Simulation summary

Ga4SeS3 (Cm), free-standing 2D crystal, thickness 1 layer
functional: PBEsol+D3(BJ)
calculated electronic band gap: 2.39 eV

TiNbC2(110) surface (P4/mmm), 4.4 Å slab
functional: GGA-PBE
calculated electronic band gap: 0.00 eV

GeSiO4(010) surface (Cmmm), 6.1 Å slab
functional: PBE0@PBE
calculated electronic band gap: 5.15 eV

alpha-CsSO2F (Pnma), (010) surface, 12.6 Å film
functional: HSE
calculated electronic band gap: 5.86 eV

Na4Br3Cl (Pm-3m)
functional: GGA-PBE
calculated electronic band gap: 4.41 eV

HfMoFe2Sb2(11-20) surface (R3m), 6.3 Å slab
functional: GGA-PBEsol
remark: doubtful
calculated electronic band gap: 0.00 eV

Fe3NiI4Br4, sheet
functional: LDA
calculated electronic band gap: 0.00 eV

LiInF4(010) surface (Pbcn), 5.9 Å slab
functional: PBEsol+D3
calculated electronic band gap: 4.55 eV

HfZrC2(10-10) surface (R-3m), 4.7 Å slab
functional: r²SCAN
calculated electronic band gap: 0.00 eV

Ag(001) surface, 12.2 Å slab
functional: GGA-PBEsol
calculated electronic band gap: 0.00 eV
measured: bulk Ag (Fm-3m): band gap 0 eV (a metal, no gap)

Hf2SiGeTe8 (Cm)
functional: mBJ
calculated electronic band gap: 0.45 eV

rutile HfO2(100) surface, 7.2 Å slab
functional: HSE06@PBE
calculated electronic band gap: 5.71 eV
measured: bulk HfO2 (phase not stated): band gap 5.5 eV

Ni3Cd2Sn2 (C2/m)
functional: GGA-PBEsol
calculated electronic band gap: 0.00 eV

BaSi (Cmcm), (100) surface, 7.4 Å film
functional: r²SCAN+SOC
calculated electronic band gap: 0.00 eV

Mn2V2O7 (C2/m)
functional: r²SCANh
remark: doubtful: the result may owe much to the strain of another method's geometry
calculated electronic band gap: 0.26 eV
measured: band gap 1.75 eV (beta, monoclinic thortveitite-like, powder, UV-vis diffuse reflectance)

CuGaSSe(11-20) surface (P3m1), 7.9 Å slab
functional: GGA-PBE
calculated electronic band gap: 0.52 eV
measured: bulk CuGaSSe (I-42d): optical gap 1.92 eV (temperature not clearly stated, probably 77 K, absorption)